crystal & space group & case & functional & remark & result & measured \\
\hline
trigonal InGa$_{2}$Al$_{3}$N$_{6}$ & #156 & point defect In$_{\mathrm{Ga}}$[0] (site 2 of 2), simulation box of 36 atoms & HSE06@PBE & - & calculated widest gap near the Fermi level 2.209 eV; calculated gap between filled and empty levels 2.209 eV & - \\
trigonal SnSi$_{5}$C$_{6}$ & #157 & point defect V$_{\mathrm{C}}$[0] (site 3 of 3), simulation box of 36 atoms & B3LYP & doubtful & calculated widest gap near the Fermi level 1.580 eV; net spin moment of the cell 0.500 μB; largest spin moment on one atom 0.039 μB & - \\
cubic Be$_{4}$TeO$_{7}$ & #216 & point defect Cl$_{\mathrm{O}}$ (4-fold site), substituted fraction x = 1/28 & SCAN & - & calculated widest gap near the Fermi level 2.294 eV; calculated gap between filled and empty levels 0.000 eV & - \\
tetragonal Al$_{2}$PSb & #115 & - & HSE06 hybrid DFT & - & calculated widest gap near the Fermi level 1.278 eV; calculated gap between filled and empty levels 1.278 eV & - \\
MgCdTe2 & P3m1 & Bi substituting for Te (next to 3 Cd and 1 Mg), 1 in 18 & HSEsol & - & calculated widest gap near the Fermi level 0.998 eV; largest spin moment on one atom 0.361 μB & - \\
B1 sodium fluoride & - & point defect Ag$_{\mathrm{Na}}$, substituted fraction x = 1/16 & HSE06@PBE & - & calculated widest gap near the Fermi level 5.266 eV; calculated gap between filled and empty levels 5.266 eV & undoped NaF (NaCl structure, Fm-3m): band gap 11.6 eV \\
α-cristobalite silicon(IV) oxide & #92 & point defect Ga$_{\mathrm{Si}}$, dopant: Ga, 25% & PBE+D3 & - & calculated widest gap near the Fermi level 4.711 eV; calculated gap between filled and empty levels 0.000 eV & undoped SiO2 (phase not stated): band gap 8.8 eV \\
tetragonal MgZn$_{2}$O$_{3}$ & #119 & at a (001) biaxial strain of -2.4% & HSEsol & - & calculated widest gap near the Fermi level 3.071 eV; calculated gap between filled and empty levels 3.071 eV & MgZn2O3 (alloy, P63mc): band gap 3.99 eV (film, optical transmission) \\
MgZnTe2 & R3m & - & r2SCAN meta-GGA & - & calculated widest gap near the Fermi level 1.986 eV; calculated gap between filled and empty levels 1.986 eV & - \\
trigonal Al$_{2}$PAs & #156 & point defect As$_{\mathrm{P}}$[0], biaxially strained by +1.2% in the (0001) plane, cell of 36 atoms & HSE06 hybrid DFT & doubtful & calculated widest gap near the Fermi level 2.520 eV & - \\
orthorhombic MgZn$_{3}$O$_{4}$ & #38 & - & PBE+D3(BJ) & - & calculated widest gap near the Fermi level 1.231 eV; calculated gap between filled and empty levels 1.231 eV & Mg0.25Zn0.75O (alloy, wurtzite, P63mc): band gap 3.8 eV (film, 300 K, optical absorption) \\
willemite-II trisilicon tetranitride & - & point defect O$_{\mathrm{N}}$, dopant: O, 12.5% & DFT (PBEsol) & - & calculated widest gap near the Fermi level 3.091 eV; calculated gap between filled and empty levels 0.000 eV & undoped Si3N4 (amorphous): band gap 5.0 eV (stoichiometric) \\
Al3GaN4 & Pm-3m & - & DFT (PBE) & - & calculated widest gap near the Fermi level 1.983 eV; calculated gap between filled and empty levels 1.983 eV & Al0.75Ga0.25N (alloy, wurtzite, P63mc): band gap 5.25 eV (film, 300 K, deep-UV photoluminescence) \\
Sc2TaNbO8 & P2 & neutral Cu interstitial, 24-atom cell & r²SCANh & - & calculated widest gap near the Fermi level 1.866 eV; calculated gap between filled and empty levels 0.000 eV; net spin moment of the cell 1 μB; largest spin moment on one atom 0.204 μB & - \\
monoclinic InGaAlN$_{3}$ & #8 & - & DFT-LDA & - & calculated widest gap near the Fermi level 1.229 eV; calculated gap between filled and empty levels 1.229 eV & - \\
HfSnGe2O8 & C222 & neutral Sn-on-Ge antisite, 36-atom cell & DFT (PBE) & - & calculated widest gap near the Fermi level 2.014 eV; calculated gap between filled and empty levels 2.014 eV & - \\